formula, symmetry, case, functional, remark, result, observed
TlGa2AlAs4, #82, -, HSE, -, calculated energy band gap 0.90 eV, -
SrYSc4Ga2Si2S2, Cmcm, -, r²SCAN, -, shear elastic modulus 49 GPa; Young's modulus 121 GPa, -
Sc5Ti2B8C2H2, #166, -, r²SCAN, -, ρ 3.80 g/cm3; energy relative to the most stable decomposition products 72 meV atom⁻¹; cohesive energy (E_coh) 6.03 eV per atom; electronic DOS g(E_F) 0.20 per eV per atom, -
CsInW2O8, #164, -, r²SCAN, -, E_f -2.26 eV per atom, -
TiAl5, #129, -, r²SCAN, -, net magnetic moment μ 0.00 μB per atom, -
NiZnAs, #111, -, r²SCAN, -, shear elastic modulus 44 GPa; Young's modulus 117 GPa, -
LiMgCuAl, Cm, -, r²SCAN, -, shear elastic modulus 38 GPa; Young's modulus 95 GPa, -
CuTaO3, #62, -, HSE, -, calculated energy band gap 2.14 eV, "CuTaO3 (R-3c): band gap 2.23 eV (powder, diffuse reflectance)"
HgAl2SiAs4, #121, -, r2SCAN+rVV10, -, E_f -0.32 eV per atom, -
KDySe2, R-3m, -, r2SCAN+rVV10, -, shear elastic modulus 28 GPa; Young's modulus 69 GPa, -
gadolinium cuprate (Gd2CuO4), #139, -, r2SCAN+U+rVV10, -, shear elastic modulus 73 GPa; Young's modulus 189 GPa, -
AgC2O2, #14, (100)-oriented surface, r2SCAN+rVV10, -, ionization energy 5.64 eV, -
Ti3W10C13, R-3m, (10-14) surface, r²SCAN, -, electron work function 4.51 eV, -
MgB2N2, #166, -, HSE, -, calculated smallest valence-to-conduction band separation at the same k-point 5.58 eV, -
K2Ba2(O2)3, #199, -, r²SCAN, -, E_f -1.67 eV per atom, -
La3MgRu9Rh6InAs48, #148, -, r²SCAN, -, calculated energy band gap 0.00 eV, -
silver fluoride (AgF), #194, -, HSE, -, calculated energy band gap 1.49 eV, AgF (Fm-3m): band gap 2.8 eV
Bi2Zr5O13, #14, (010)-oriented surface, r²SCAN, -, specific surface energy 0.30 J/m², -
Y2Ru2Sn, Immm, -, r²SCAN, -, compression modulus 111 GPa, -
CaPb2MgTe2O12, #109, -, r2SCAN+rVV10, -, E_f -1.60 eV per atom, -
Li6Ba8Mg2NF23, Pmmn, -, HSE, -, calculated energy band gap 3.89 eV, -
NaZn3InTe5, #198, -, r2SCAN+rVV10, -, E_f -0.58 eV per atom, -
Mn3Fe3BP2, #189, -, r²SCAN, -, E_f -0.45 eV per atom, -
Cs6Ag3Ta2SbTe12, #15, -, r2SCAN+rVV10, -, compression modulus 15 GPa, -
CsLiGa2Te2S2, P-1, -, r2SCAN+rVV10, -, V/N 29.2 Å³ per atom, -
TiVCN, #160, -, r²SCAN, -, maximum local magnetic moment 0.58 Bohr magnetons; saturation magnetisation μ_0M_s 0.00 T; absolute value of the spin polarization at E_F 0.00 %; energy change from FM to the most stable non-FM ordering -10 meV per magnetic atom, -
Sc23SnSe24S24, #1, -, r²SCAN, -, E_f -1.64 eV per atom, -
Li3Cd6In3Te4Se8, #81, -, r2SCAN+rVV10, -, ρ 5.17 g/cm3; energy relative to the most stable decomposition products 31 meV atom⁻¹; cohesive energy (E_coh) 2.95 eV per atom, -
Ti6Sn2O, #164, -, r²SCAN, the magnetic order is undecided, net magnetic moment μ 0.00 μB per atom, -
Ni4Ga4Sn, #129, -, r²SCAN, -, E_f -0.30 eV per atom, -
Ru2TaSn, #139, neutral Ru vacancy, r²SCAN, -, M_tot(with vacancy) − M_tot(pristine) 0.00 Bohr magnetons, -
trinickel silicide (Ni3Si), #82, -, r²SCAN, -, net magnetic moment μ 0.00 μB per atom, -